Q: What does mBEEF give for Mg2Au2Ga [Immm] (+2% biaxial strain in the (010) plane)?
A: The volume is 19 Å³ per atom.

Q: What does PET-OMAD-S (machine-learned potential) give for monoclinic In3Ru7 [C2/m]?
A: The volume is 15 Å³ per atom.

Q: What does HSE06 hybrid DFT give for tetragonal Mo5TaTiW [I4mm]?
A: The volume is 16 Å³ per atom.

Task: estimate the DFT (PBEsol) result for tetragonal Ga5RhU [P4/mmm].
Answer: volume 17 Å³ per atom

Task: estimate the PET-OMat-S (machine-learned potential) result for tetragonal CuHfInPt [P4/nmm].
Answer: volume 18 Å³ per atom

Q: What does MACE-MPA-0 (machine-learned potential) give for monoclinic O12Ru7Si2 [C2/c] (remark: doubtful: it relaxed to a cell whose proportions differ from the given one's by over 8%)?
A: The volume is 11 Å³ per atom.

Task: estimate the r2SCAN meta-GGA result for orthorhombic Fe3MnNiPt [Pmm2] (remark: doubtful).
Answer: volume 13 Å³ per atom

Task: estimate the MACE-MPA-0 (machine-learned potential) result for alpha-diboron trioxide [P3121] (P31 before optimization).
Answer: volume 10 Å³ per atom
In experiments on it, the volume is 9.05 Å³/atom (diffraction).

Q: What does DFT-LDA give for CaScSb2 [I4/mmm] (+2.4% biaxial strain in the (001) plane)?
A: The volume is 27 Å³ per atom.

Q: What does r2SCAN+D3(BJ)-ATM give for triclinic C6H6N4O2 [P-1]?
A: The volume is 9 Å³ per atom.
Experiment gives C6H6N4O2 (P-1) a volume of 9.31 Å³/atom (153 K, diffraction).

Task: estimate the MACE-MPA-0 (machine-learned potential) result for tetragonal CuNiTi4 [P4/mmm] (external pressure of 4 GPa).
Answer: volume 15 Å³ per atom

Task: estimate the rev-vdW-DF2 result for trigonal Hg4S7SeZn4 [P3m1].
Answer: volume 23 Å³ per atom

Task: estimate the HSE06+D3 result for Sn3Zr2SSe9 [P3m1] (+1.5% uniaxial strain along [11-20]).
Answer: volume 26 Å³ per atom

Task: estimate the HSE06 hybrid DFT result for Ba4SrCaN2Bi2 [Cmmm].
Answer: volume 31 Å³ per atom

Q: What does DFT (PBEsol) give for tetragonal AuIn2Mg2PdZr2 [P-4m2]?
A: The volume is 19 Å³ per atom.

Task: estimate the rev-vdW-DF2 result for monoclinic In3ScSe4Te2 [Cm].
Answer: volume 29 Å³ per atom